La3Ni2B2N3 (I4/mmm): theory against experiment

Superconducting temperature
- calculated, isotropic Eliashberg theory in PBEsol: 1 K
- calculated, anisotropic Eliashberg theory in PBEsol: 1.5 K
- calculated, r2SCAN, by McMillan's formula: 1.6 K
- calculated, anisotropic Eliashberg theory in r2SCAN: 1.8 K
- calculated, isotropic Eliashberg theory in r2SCAN: 1.4 K
- calculated, r2SCAN, by Allen and Dynes formula: 1.7 K
- calculated, r2SCAN meta-GGA: 1.4 K
- lab: 12 K (layered)
- lab: 14 K

Lattice constant a
- calculated, r2SCAN meta-GGA: 3.757 Å
- calculated, DFT (PBEsol): 3.721 Å
- lab: 3.725 Å (tetragonal)

Debye temperature
- calculated, r2SCAN meta-GGA: 439 K
- lab: 303 K (polycrystal, calorimetric, T^3 term of the normal-state heat capacity in 9 T)

Density
- calculated, DFT (PBEsol): 7.239 g/cm³
- calculated, DFT (PBE): 7 g/cm³
- calculated, r2SCAN meta-GGA: 7.06 g/cm³
- calculated, r2SCAN+rVV10: 7.11 g/cm³
- lab: 6.942 g/cm³ (tetragonal, calculated from X-ray cell)

Band gap
- calculated, DFT (PBEsol): 0.00 eV
- calculated, r2SCAN meta-GGA: 0.00 eV
- calculated, rSCAN: 0.00 eV
- calculated, r2SCAN+rVV10: 0.00 eV
- calculated, DFT-LDA: 0.00 eV
- calculated, DFT (PBE): 0.00 eV
- lab: 0 eV (a metal, no gap)

Lattice constant c
- calculated, r2SCAN meta-GGA: 19.88 Å
- calculated, DFT (PBEsol): 19.81 Å
- lab: 20.67 Å (diffraction)
- lab: 20.517 Å (tetragonal)
- lab: 20.562 Å (diffraction)
- lab: 20.538 Å (tetragonal)

Volume
- calculated, r2SCAN+rVV10: 13.96 Å³/atom
- calculated, r2SCAN meta-GGA: 14.06 Å³/atom
- calculated, MACE-MPA-0 (machine-learned potential): 14.27 Å³/atom
- calculated, DFT-LDA: 13.49 Å³/atom
- calculated, DFT (PBE): 14.19 Å³/atom
- calculated, PET-OMat-S (machine-learned potential): 14.18 Å³/atom
- calculated, DFT (PBEsol): 13.69 Å³/atom
- lab: 14.30 Å³/atom (diffraction)
- lab: 14.38 Å³/atom (diffraction)